{"compound": "Ta2WMo2", "space_group": "I4mm, No. 107", "method": "WC", "density of states within about 0.2 eV of the Fermi level [states/eV per atom]": 0.498}
{"compound": "face-centered cubic ruthenium metal", "method": "rSCAN", "volume [Å³/atom]": 13.6, "experiment": "Ru (P63/mmc): volume = 13.57 Å³/atom (diffraction)"}
{"compound": "Tl2SnSe3", "space_group": "P-1, No. 2", "method": "DFT (LDA)", "remark": "doubtful: it includes the strain energy of another functional's geometry", "formation energy [eV/atom]": -0.31}
{"compound": "BiRuTi2O6", "space_group": "R3, No. 146", "method": "DFT-PBE", "formation energy [eV/atom]": -1.90}
{"compound": "MgZnO2", "space_group": "P3m1", "system": "P3m1 order with 38% unlike pairs", "method": "DFT-r2SCAN", "remark": "doubtful: it includes the strain energy of another functional's geometry", "formation energy [eV/atom]": -2.29}
{"compound": "Pb3ZrSn2O9", "space_group": "Cmmm, No. 65", "method": "DFT-r2SCAN", "formation energy [eV/atom]": -1.93}
{"compound": "WPt", "space_group": "P4/mmm, No. 123", "system": "ε_[110] = -4.5%, uniaxial", "method": "DFT-r2SCAN", "remark": "without LO-TO splitting", "highest zone-center phonon [cm-1]": 169}
{"compound": "PbSi7C4Ge4", "space_group": "P3m1, No. 156", "system": "at p = 5 GPa", "method": "GFN1-xTB (tight binding)", "density of states within about 0.4 eV of the Fermi level [states/eV per atom]": 0.286}
{"compound": "In2GaAs3", "space_group": "Cm, No. 8", "system": "ordered Cm structure", "method": "HSEsol", "remark": "doubtful: it includes the strain energy of another functional's geometry", "energy relative to the Imm2 order [meV/atom]": 6.303}
{"compound": "LiPdGa2", "space_group": "Fm-3m, No. 225", "system": "at p = 15 GPa", "method": "DFT-PBEsol", "remark": "without LO-TO splitting", "highest zone-center phonon [cm-1]": 425}
{"compound": "LiNbO3", "space_group": "C2/m", "system": "+0.5% biaxial strain in the (001) plane", "method": "DFT-PBEsol", "longest distance from O to its first shell of neighbours [Å]": 2.078, "strain normal to the (001) plane [%]": 0.183}
{"compound": "Sb2Te3", "system": "sheet", "method": "DFT-HSE06", "electron affinity [eV]": 4.02}
{"compound": "TaTiN2", "space_group": "P-6m2, No. 187", "method": "BLYP", "density of states within about 0.4 eV of the Fermi level [states/eV per atom]": 0.588, "largest spin moment on one atom [μB]": 0.000}
{"compound": "1T-iridium ditelluride", "system": "ε_[11-20] = +2.25%, uniaxial", "method": "PBE+D3(BJ)", "density of states within about 0.2 eV of the Fermi level [states/eV per atom]": 0.565, "mean Fermi velocity [10⁵ m/s]": 5.988, "energy relative to the unstrained cell [meV/atom]": 2.981, "uniaxial stress, positive in tension [GPa]": 1.832}
{"compound": "WGeSi", "space_group": "Pm, No. 6", "method": "DFT-r2SCAN", "density of states within about 0.4 eV of the Fermi level [states/eV per atom]": 0.160}
{"compound": "tetragonal strontium titanium oxide", "space_group": "I4/mcm, No. 140", "system": "ε_[001] = +3%, uniaxial", "method": "DFT-PBEsol", "calculated band gap [eV]": 1.96, "experiment": "unstrained SrTiO3 (perovskite, I4/mcm): band gap = 3.26 eV (single crystal, 3 K, optical absorption)"}
{"compound": "ZrTaCSi", "space_group": "R3m, No. 160", "method": "DFT-r2SCAN", "density of states within about 0.2 eV of the Fermi level [states/eV per atom]": 0.647, "mean Fermi velocity [10⁵ m/s]": 4.013}
{"compound": "KAg4In6", "space_group": "P-6m2, No. 187", "method": "PET-OMAD-S (machine-learned potential)", "shear modulus (Hill average) [GPa]": 19.59, "Young's modulus (Hill average) [GPa]": 52.21, "elastic constant C11 [GPa]": 79.74, "elastic constant C12 [GPa]": 43.96, "elastic constant C13 [GPa]": 37.33, "elastic constant C33 [GPa]": 71.63}
{"compound": "zinc-blende Si0.5Ge0.5", "system": "-0.75% (001) biaxial strain", "method": "DFT-r2SCAN", "volume [Å³/atom]": 21.1}
{"compound": "RbMgBi", "space_group": "P4/nmm", "method": "DFT-PBEsol", "hole mass (harmonic mean over directions) [m_e]": 0.397, "shear modulus (Hill average) [GPa]": 12.66, "Young's modulus (Hill average) [GPa]": 31.33, "elastic constant C11 [GPa]": 47.04, "elastic constant C12 [GPa]": 7.31}
{"compound": "ordered ZnSe0.25S0.75", "space_group": "P-43m, No. 215", "system": "at p = 5 GPa", "method": "DFT-PBEsol", "lattice constant a [Å]": 5.324, "density [g/cm³]": 4.805, "mean distance to the nearest neighbour [Å]": 2.295, "shortest distance from S to its first shell of neighbours [Å]": 2.285, "longest distance from S to its first shell of neighbours [Å]": 2.285, "change in volume [%]": -5.662}
{"compound": "wurtzite indium(III) arsenide", "method": "CHGNet 0.3.0 (machine-learned potential)", "shear modulus (Hill average) [GPa]": 5.10, "Young's modulus (Hill average) [GPa]": 14.54, "elastic constant C11 [GPa]": 39.54, "elastic constant C12 [GPa]": 29.71, "elastic constant C13 [GPa]": 27.35, "elastic constant C33 [GPa]": 46.15, "experiment": "InAs (F-43m): shear modulus = 29.5 GPa (isotropic average of measured elastic constants), Young's modulus = 74 GPa"}
{"compound": "novgorodovaite (CaCH2O3Cl)", "system": "-0.5% (001) biaxial strain", "method": "PET-OMat-S+D3(BJ) (machine-learned potential)", "volume [Å³/atom]": 11.7, "experiment": "unstrained CaCH2O3Cl (C2/m): volume = 11.88 Å³/atom (diffraction)"}
{"compound": "HfTiS6", "system": "sheet, +1% biaxial strain in its plane", "method": "DFT-PBEsol", "remark": "doubtful", "ionization potential [eV]": 5.81}